DFT-PBEsol run on IrNiGaBi(010) surface (Pmn21), film thickness 10.5 Å finished: density of states within about 0.2 eV of the Fermi level = 0.661 states/eV per atom
PBE+D3(BJ) run on VSnSe4 (P2/m), sheet, 2 layers finished: density of states within about 0.2 eV of the Fermi level = 0.489 states/eV per atom, spin polarisation near the Fermi level = 56.19 %, largest spin moment on one atom = 1.042 μB
DFT-PBEsol run on Pb2Pt2S3Se5, sheet (remark: doubtful) finished: ionization energy = 5.77 eV
PBE+D3 run on In2SeS (P-3m1), nanosheet, 2 monolayers finished: cleavage energy = 0.30 J/m2
DFT-PBE run on Sc4AlInN6 (C2/m) finished: density = 4.984 g/cm³, mean distance to the nearest neighbour = 2.194 Å, lattice constant a = 16.31 Å, lattice constant b = 3.185 Å, lattice constant c = 5.521 Å, β of the conventional cell = 109.5 °
DFT-PBE run on Ti2MoSi6(001) surface (C222), film thickness 6.5 Å finished: work function = 3.70 eV
r2SCAN+D3(BJ) run on SbGaSe2Te (C2/m) finished: energy of formation = -0.26 eV/atom
WC run on GeSiO4(100) surface (Cmmm), film thickness 9.2 Å (remark: doubtful: it includes the strain energy of another functional's geometry) finished: surface energy = 1.55 J/m2
DFT-PBEsol run on ScInO3 (R3c), (11-20) surface, 8.1 Å film finished: mean distance to the nearest neighbour = 2.040 Å, distance between the film's outermost nuclei = 7.306 Å, shortest distance between two atoms = 1.906 Å
DFT-PBEsol run on SnGeTe2 (P4/mmm) finished: bulk modulus = 51 GPa
DFT-PBE run on 3R-LaCuO2(10-10) surface, film thickness 6.7 Å finished: mean distance to the nearest neighbour = 1.893 Å, distance between the film's outermost nuclei = 5.975 Å, shortest distance between two atoms = 1.769 Å
DFT-PBE run on η-AuSn4 (Ccce) finished: lattice constant a = 6.670 Å, lattice constant b = 11.96 Å, lattice constant c = 6.553 Å; vs measured: a = 6.516 Å (298 K, Bond X-ray diffractometry, on the paper's own axes)
DFT-PBEsol run on HfZrO4, (001) slab, ~8 Å thick ({101} of the parent tetragonal lattice) finished: electron affinity = 3.00 eV
hybrid DFT (HSE06) run on AlVO4 (I-4m2) finished: calculated band gap = 1.57 eV
DFT-PBEsol run on PtNiGeSi(100) surface (Pmn21), film thickness 3.5 Å finished: mean distance to the nearest neighbour = 2.364 Å, distance between the film's outermost nuclei = 2.932 Å, shortest distance between two atoms = 2.323 Å
HSEsol run on Al3SbP2 (Cc), neutral Vac(P) center (site 2 of 2), calculated in a cell of 36 atoms (remark: doubtful) finished: net spin moment of the cell = 0.500 μB, largest spin moment on one atom = 0.063 μB
DFT-PBEsol run on In3GaAl2N6 (P3m1), neutral In vacancy (site 3 of 3), 36-atom cell finished: mean outward shift of the defect site's first shell of neighbours = 0.085 Å, largest shift of a host atom = 0.191 Å
DFT (r2SCAN) run on WZ InP, Pb(In) center, 1 of 18 replaced (remark: doubtful) finished: substitution energy = 1.63 eV
DFT-PBEsol run on Ba2PCl (R-3m), neutral P(Cl) center, 28-atom cell, chemical potentials of the pure elements (remark: doubtful: it includes the strain energy of another functional's geometry) finished: defect formation energy = 4.24 eV
PBE+D3(BJ) run on KCl (Immm), neutral Vac(K) center, -1% biaxial strain in the (110) plane, 32-atom supercell finished: net spin moment of the cell = 1 μB, largest spin moment on one atom = 0.085 μB
DFT-PBE run on AuAl (P21/m) finished: lattice constant a = 6.342 Å, lattice constant b = 3.481 Å, lattice constant c = 6.389 Å, density = 10.54 g/cm³, mean distance to the nearest neighbour = 2.619 Å, β of the conventional cell = 90.23 °; vs measured: density = 11 g/cm³ (distorted MnP (B31) type, X-ray density, Guinier X-ray diffraction)
DFT-PBEsol run on orthorhombic MgSiN2 (Pna21), Cu substituting for Mg, 1 in 8 finished: substitution energy = 3.71 eV
r2SCAN+SOC run on CaCuP (P63/mmc), Pd(Cu) center, 1 of 8 replaced (remark: doubtful: the average over energy may be far from the value at the Fermi level itself, and can even change the other way) finished: density of states within about 0.4 eV of the Fermi level = 0.117 states/eV per atom
DFT-PBEsol run on GeSiC (Imm2), (010) surface, 5.1 Å film finished: mean distance to the nearest neighbour = 2.010 Å, distance between the film's outermost nuclei = 4.545 Å, shortest distance between two atoms = 1.853 Å
revTPSS run on cubic BaZrO3 (Pm-3m), neutral Ba interstitial, 40-atom cell, from the pure elements (remark: doubtful: it includes the strain energy of another functional's geometry) finished: defect formation energy = 10.74 eV
DFT-PBEsol run on CoAg (R-3m), neutral Co(Ag) center, calculated in a cell of 32 atoms finished: density of states within about 0.4 eV of the Fermi level = 1.145 states/eV per atom, spin polarisation near the Fermi level = -73.50 %, net spin moment of the cell = 28.85 μB, largest spin moment on one atom = 1.793 μB
MACE-MPA-0 (machine-learned potential) run on V2MnCo (P4/mmm) finished: bulk modulus = 198 GPa
DFT (LDA) run on TiNbO4(100) surface (Cmmm), film thickness 9.9 Å finished: mean distance to the nearest neighbour = 1.896 Å, distance between the film's outermost nuclei = 9.025 Å, shortest distance between two atoms = 1.805 Å
PET-OMat-S+D3(BJ) (machine-learned potential) run on LiInTe2 (P3m1) (remark: without LO-TO splitting) finished: top optical phonon = 387 cm-1
PET-OMat-S (machine-learned potential) run on TiVSi4 (P21/m) finished: bulk modulus = 141 GPa
DFT (r2SCAN) run on MgCd2SeTe2 (P3m1), Cl substituting for Se, 1 in 4 finished: lattice constant a = 4.567 Å, lattice constant c = 10.96 Å, mean distance from the doped site to its 4 nearest neighbours = 2.825 Å, change in volume per atom = 1.781 %
EAM (force field) run on Mg (R-3m) finished: volume = 22.7 Å³/atom; vs measured: Mg (P63/mmc): volume = 23.24 Å³/atom (diffraction)